Computed values

triclinic AsGa$_6$N$_3$P$_2$ (#1) by GGA-PBE → density of states within about 0.4 eV of the Fermi level 0.050 states/eV per atom
CdTeMoO6 (P-421m), 2D sheet, 2 ML by PBE+D3(BJ) (remark: doubtful) → hole mass (harmonic mean over directions) 2.065 m_e
monoclinic ordered Si$_{0.5}$Ge$_{0.5}$ (#8), (010) facet, H-capped slab of thickness 5.9 Å by GGA-PBE → ionization energy 4.7 eV
rhombohedral Ge$_2$PbSn (#160), (11-20) facet, film thickness 4.5 Å by PET-OMAD-S (machine-learned potential) → surface energy 0.6 J/m2
trigonal Li$_4$O$_3$S (#156) by GGA-PBEsol → density 2.269 g/cm³, mean distance to the nearest neighbour 1.899 Å, lattice constant a 3.374 Å, lattice constant c 8.007 Å, mean distance from O to its nearest neighbour 1.618 Å, mean distance from S to its nearest neighbour 1.770 Å
orthorhombic iron(III) niobate (FeNbO$_4$) (#22), Mn atom occupying a Fe lattice site, 1 of 8 replaced by HSE → calculated widest gap near the Fermi level 2.577 eV, calculated gap between filled and empty levels 2.577 eV, net spin moment of the cell 1 μB, largest spin moment on one atom 4.012 μB; vs lab value: undoped FeNbO4 (alloy, Pbcn): band gap 2.08 eV (photoelectrochemical spectral response)
trigonal CN$_2$Ti$_3$ (#164), Hf atom occupying a Ti lattice site (next to 3 C and 3 N), 1 of 12 replaced by LDA → density of states within about 0.4 eV of the Fermi level 0.362 states/eV per atom
BaSrTi2O6 (R3m) by HSE → calculated band gap 3.6 eV; vs lab value: Ba0.5Sr0.5TiO3 (alloy, Pm-3m): optical gap 3.96 eV (film)